Task: estimate the hybrid DFT (HSE06) result for TlBiCdF₆ in P6̄, no. 174.
Answer: calculated band gap 4.00 eV

Q: What does DFT (r2SCAN) give for Mn3Cu3As2N in P-62m?
A: The calculated band gap is 0.00 eV.

Q: What does r2SCAN+U give for orthorhombic NdNiO₃ (remark: 4f levels left out)?
A: The calculated band gap is 0.00 eV.
As measured, NdNiO3 (insulating perovskite, P21/c) has a band gap of 0.2 eV (optical measurement).

Q: What does an optimally tuned hybrid with spin-orbit coupling give for NaInSe₂ in I4/mcm, no. 140?
A: The calculated band gap is 2.73 eV.

Task: estimate the hybrid DFT (HSE06) result for MgPtTe₂Br₂ in P3̄m1, no. 164.
Answer: calculated band gap 1.00 eV

Q: What does r2SCAN+rVV10 give for NHCl4 in P-1?
A: The calculated band gap is 2.44 eV.

Q: What does an optimally tuned hybrid with spin-orbit coupling give for chalcopyrite LiGaTe2 in I-42d?
A: The calculated band gap is 2.74 eV.
When LiGaTe2 (I-42d) is measured, the band gap is 2.41 eV.

Q: What does HSEsol give for CsKPdAs₂ in Cmcm, no. 63?
A: The calculated band gap is 1.49 eV.